SevenNet-0 (machine-learned potential) gives Ca2Zn3La (P4/mmm) (remark: without LO-TO splitting) a top zone-centre optical mode of 153 cm^-1.
PBEsol predicts that orthorhombic V2ZrO4 (Imma) (lattice parameters set to TiV2O4 values) has a maximum local spin moment of 1.837 Bohr magnetons.
rMS-RPBEl predicts that A15 Ti3Ir (Pm-3n) has a mean atomic volume of 15.7 A^3/atom. As measured, Ti3Ir (Pm-3n) has a volume of 15.71 Å³/atom (diffraction).
HSE06 gives SrZn2F6 (C2/m) (+1.2% biaxial strain in the (001) plane) a calculated direct band gap of 7.214 eV.
r2SCAN predicts that orthorhombic HgZnS2 (Pmn21) has a lowest q = 0 optical phonon frequency ν_opt (minus sign if imaginary) of 13.07 cm^-1.
r²SCAN+D3(BJ)-ATM predicts that tetragonal InZrSc2 (P4/mmm) ((001)-plane biaxial strain: +2%) has an average DOS within approximately ±0.2 eV of the Fermi level of 0.867 states/eV per atom, a mean carrier speed at the Fermi energy of 3.443 10⁵ m/s, a ΔE vs. the undeformed cell of 3.609 meV per atom and a mean in-plane stress σ_∥ (positive = tensile) of 1.298 GPa.
r2SCAN gives cubic HfK2TeO6 (Fm-3m) ([001] axis strained uniaxially by -1.2%) a mass density of 6.265 g/cm³, an avg. NN distance r_NN of 2.112 Å, a minimum first-shell distance around O of 1.908 Å, a first-shell O bond distance (max.) of 2.083 Å and a mean transverse strain ε_trans of 0.185 %.
r²SCAN+D3(BJ)+SOC predicts that rhombohedral CuNa5SbAs (R3m) has a mean atomic volume of 23.6 A^3/atom.